Simulation summary

compound, symmetry, method, atomic volume [Å3/atom], experiment
Be₂Si₂C₃, No. 115, SCAN, 9, -
K8H3O, R-3m, r2SCAN+rVV10, 35, -
AlGa₂₆NbTi₈BaO₅, No. 107, r2SCAN, 15, -
VAgCs₂Se₄, No. 70, r2SCAN+rVV10, 33, -
CaCs₂H₂F₂, No. 139, r2SCAN+rVV10, 22, -
Mn₄Ca₃NaHSi₈O₂₃, No. 1, r2SCAN+U, 12, -
AsSe₂, No. 14, r2SCAN+rVV10, 26, -
strontium orthotellurate, No. 14, HSE06, 15, "Sr3TeO6 (P-1): volume = 14.36 Å³/atom (296 K, diffraction)"
AlSr₂TlO₅, No. 46, HSE06, 15, -
SnZnRu₂, No. 123, r2SCAN+rVV10, 15, -
Ru₄ThCsSi₂P₂, No. 123, r2SCAN+rVV10, 20, -
Zn₂Ag₂Li₂GeSiO₈, No. 81, HSE06, 12, -
Hf₂Te, No. 12, r2SCAN, 27, -
NiLiF₆, No. 148, r2SCAN+U+rVV10, 10, -
diniobium carbide, No. 227, r2SCAN, 14, -
KAuTe, P63/mmc, r2SCAN+rVV10, 30, volume = 30.36 Å³/atom (diffraction)
Cu(HSO4)2, P21/c, r2SCAN+U+rVV10, 11, -
TaTi₂₀LiC₁₂O₁₁, No. 157, PBEsol, 10, -
ZrNiGe, Pnma, r2SCAN, 16, -
Ni2CuIn6, I4/mcm, r2SCAN, 19, -
Ti₁₀Sc₆C₁₅, No. 229, r2SCAN, 11, -
Al₂CaTe₄, No. 166, r2SCAN+rVV10, 33, -
PtNiGe, No. 129, r2SCAN, 14, -
Ca₃Cd₇O₁₀H₁₀Cl₁₀, No. 156, HSE06+D3, 15, -
Cs2KSc9Hf6N18, P-31m, r2SCAN, 13, -
BaAl3O(BO3)3, P213, r2SCAN, 14, -
Ti₂BC, No. 11, r2SCAN, 11, -
Cd₇Mg₁₆Sb₂Te₂₃, No. 1, HSEsol, 33, -
ZnAgF₄, No. 84, r2SCAN, 13, -
Ti₃AlSiN₆, No. 11, r2SCAN, 10, -
AlGa₂Ni₃, No. 65, PBEsol, 12, -
Ti₇CoO₁₆, No. 11, r2SCAN, 11, -